{"formula": "ErPtGa", "sg": "Pnma", "xc": "r²SCAN", "V/N [A^3/atom]": 18.9}
{"formula": "Tl3AcAs2O6", "sg": "P-3m1", "xc": "r²SCAN", "V/N [A^3/atom]": 20.0}
{"formula": "Na2CrPuSe4", "sg": "P2/m", "xc": "r²SCAN", "V/N [A^3/atom]": 23.9}
{"formula": "Zr4AlC2Se", "sg": "P-6m2", "xc": "r²SCAN", "V/N [A^3/atom]": 17.0}
{"formula": "Sr2MgAg3In4", "sg": "P-4m2", "xc": "r²SCAN", "V/N [A^3/atom]": 25.9}
{"formula": "ZrNi6Al6", "sg": "Immm", "xc": "r²SCAN", "V/N [A^3/atom]": 13.0}
{"formula": "Zr3Ni2Ga6", "sg": "Pmmn", "xc": "r²SCAN", "V/N [A^3/atom]": 16.0}
{"formula": "Cs3Na2YF9", "sg": "P-3m1", "xc": "r²SCAN", "V/N [A^3/atom]": 18.4}
{"formula": "Ba2CePaP4", "sg": "P2/m", "xc": "r²SCAN+rVV10", "V/N [A^3/atom]": 28.6}
{"formula": "La8Si5Bi", "sg": "I-4", "xc": "r²SCAN", "V/N [A^3/atom]": 30.0}
{"formula": "PuB6", "sg": "Pm-3m", "xc": "r²SCAN", "V/N [A^3/atom]": 9.9, "experimental value": "volume 10.14 Å³/atom (diffraction)"}
{"formula": "Ni3AlO6", "sg": "P-3m1", "xc": "r²SCAN+U", "V/N [A^3/atom]": 9.9}
{"formula": "Pt3P2", "sg": "C2/c", "xc": "r²SCAN", "V/N [A^3/atom]": 15.7}
{"formula": "C14 WFe2", "xc": "r²SCAN", "V/N [A^3/atom]": 12.9}
{"formula": "Hf2Se3S", "sg": "Pmn21", "xc": "r²SCAN+rVV10", "V/N [A^3/atom]": 24.9}
{"formula": "CrVF5", "sg": "C2/c", "xc": "r²SCAN+U", "V/N [A^3/atom]": 13.1}
{"formula": "Ti6Bi2P", "sg": "P-62m", "xc": "r²SCAN", "V/N [A^3/atom]": 18.2}
{"formula": "Fe3RhO", "sg": "Pm-3m", "xc": "r²SCAN", "V/N [A^3/atom]": 11.7}
{"formula": "WNi12Ge3", "sg": "P4/mmm", "xc": "r²SCAN", "V/N [A^3/atom]": 11.2}
{"formula": "YReB4", "sg": "Pbam", "xc": "r²SCAN", "V/N [A^3/atom]": 10.3}
{"formula": "CeHgBr6", "sg": "P-31m", "xc": "r²SCAN+rVV10", "V/N [A^3/atom]": 33.5}
{"formula": "La3SbS5Cl2", "sg": "Cc", "xc": "r²SCAN+rVV10", "V/N [A^3/atom]": 25.3}
{"formula": "LiPaTiO5", "sg": "C2/c", "xc": "r²SCAN", "V/N [A^3/atom]": 14.5}
{"formula": "Mn3CoP2", "sg": "Pmc2_1", "xc": "r²SCAN", "V/N [A^3/atom]": 11.8}